Sc2SeS2 (space group Immm) by G0W0 with spin-orbit coupling -> theoretical energy gap 2.54 eV
Fe3Li2F8 (space group C2/m) by HSE06 hybrid DFT -> theoretical energy gap 3.62 eV
KAlTe2 (space group I4/mcm) by HSE06 hybrid DFT -> theoretical energy gap 2.48 eV
SnGa2MgN4 (space group I-42m) by HSE06 hybrid DFT -> theoretical energy gap 2.29 eV
Lu4Ba3O9 (space group R3) by HSE06 hybrid DFT -> theoretical energy gap 5.07 eV; vs expt.: band gap 5.64 eV (powder, diffuse reflectance)
HfNbInC (space group P-3m1) by r2SCAN meta-GGA -> theoretical energy gap 0.00 eV
Co3Zn5 (space group P4/mmm) by r2SCAN meta-GGA -> theoretical energy gap 0.00 eV
Hg2Cd2TeSe3 (space group C2) by HSE06 hybrid DFT -> theoretical energy gap 0.65 eV
SnAg3As7 (space group P21/m) by r2SCAN meta-GGA -> theoretical energy gap 0.20 eV
TlNaS2 (space group Pna21) by DD-r2SCANH with spin-orbit coupling -> theoretical energy gap 2.61 eV
CaFeOSe (space group Pnma) by HSE06 hybrid DFT -> theoretical energy gap 3.05 eV; vs expt.: optical gap 1.83 eV (taking the gap as indirect, at room temperature, by optical absorption, on a single crystal)
NbWB2 (space group Amm2) by r2SCAN meta-GGA -> theoretical energy gap 0.00 eV
Y3Gd5O12 (space group C2) by HSE06 hybrid DFT -> theoretical energy gap 5.32 eV
Mg3SeS2 (space group Cc) by DD-RSH-CAM with spin-orbit coupling -> theoretical energy gap 5.02 eV
mercury(II) hydroxide fluoride (space group P212121) by HSE06 hybrid DFT -> theoretical energy gap 2.84 eV
ordered Hf0.75Ti0.25C (space group R-3m) by r2SCAN meta-GGA -> theoretical energy gap 0.00 eV